Computed values

r²SCAN predicts that tetragonal LaFe2GeP (I4mm) has a calculated band-gap energy of 0.00 eV.

HSE predicts that triclinic PtI3Cl (P-1) has a calculated band-gap energy of 1.16 eV.

r²SCAN predicts that CaTh2S4 (I-42d) has a calculated band-gap energy of 0.00 eV.

HSE predicts that orthorhombic TlMgBr3 (Pnma) has a calculated band-gap energy of 3.30 eV.

r²SCAN+U predicts that monoclinic LiNi4O4F (C2/m) has a calculated band-gap energy of 3.38 eV.

HSE predicts that triclinic Pt3BrCl5 (P1) has a calculated band-gap energy of 2.64 eV.

r²SCAN+rVV10 predicts that tetragonal Gd3CTeBr2 (I4122) has a calculated band-gap energy of 0.00 eV.

r²SCAN+rVV10 predicts that trigonal BiSnBr2 (P-3m1) has a calculated band-gap energy of 0.17 eV.

r²SCAN predicts that LuCuZn3Te5 (P3m1) has a calculated band-gap energy of 0.90 eV.

HSE predicts that orthorhombic CoSbSe (Pmn21) has a calculated band-gap energy of 0.26 eV.

HSE predicts that tetragonal Be2NCl (I-42d) has a calculated band-gap energy of 4.53 eV.

HSE gives orthorhombic Th2AsON (Cmme) a calculated band-gap energy of 1.29 eV.

r²SCAN predicts that orthorhombic CsKPa2Si4O14 (Amm2) has a calculated band-gap energy of 3.71 eV.

HSE predicts that elpasolite Cs2KYF6 has a calculated band-gap energy of 8.61 eV.

HSE predicts that SbF3 (Pnma) has a calculated band-gap energy of 5.81 eV. In the lab, SbF3 (Ama2) shows an optical gap of 4.3 eV (UV-vis-NIR absorption edge).

HSE predicts that SrNi2P4 (Fddd) has a calculated band-gap energy of 0.00 eV.

r²SCAN predicts that cubic CaMgRhH6 (F-43m) has a calculated band-gap energy of 0.00 eV.

GGA-PBE predicts that NaTiMnH6 (F-43m) has a calculated band-gap energy of 1.09 eV.

HSE gives triclinic Pd2BrCl3 (P-1) a calculated band-gap energy of 2.13 eV.

HSE gives tetragonal lead bismuth oxybromide (I4mm) a calculated band-gap energy of 2.63 eV. Experiment gives PbBiO2Br (anti-ThCr2Si2 type) a band gap of 2.47 eV.

HSE predicts that trigonal BaLa2ThO6 (P-3m1) has a calculated band-gap energy of 4.55 eV.

r²SCAN+rVV10 gives TiCl3 (C2/m) a calculated band-gap energy of 0.52 eV.

HSEsol predicts that orthorhombic Cs2NaGaAs2 (Ibam) has a calculated band-gap energy of 1.73 eV.

GGA-PBE gives rhombohedral Sc10GaO9 (R-3m) a calculated band-gap energy of 0.00 eV.

r²SCAN+rVV10 predicts that K6LaSb3 (Cmc21) has a calculated band-gap energy of 0.94 eV.

r²SCAN predicts that UNSe (R-3m) has a calculated band-gap energy of 0.00 eV.

r²SCAN gives monoclinic Li4NiFe3O8 (C2) a calculated band-gap energy of 0.11 eV.

HSE predicts that rhombohedral Cs2KAl3F12 (R-3m) has a calculated band-gap energy of 9.41 eV.

HSE predicts that scheelite-type sodium periodate has a calculated band-gap energy of 3.86 eV.

HSE gives monoclinic lithium tungstate (P21/c) a calculated band-gap energy of 6.86 eV. In the lab, Li2WO4 (R-3) shows an optical gap of 3.5 eV (indirect-transition Tauc fit, Kubelka-Munk Tauc plot).

r²SCAN gives rhombohedral Mn3MoO6 (R3) a calculated band-gap energy of 0.74 eV.

GGA-PBEsol predicts that cubic Ba3In3Ge20 (Pm-3n) has a calculated band-gap energy of 0.00 eV.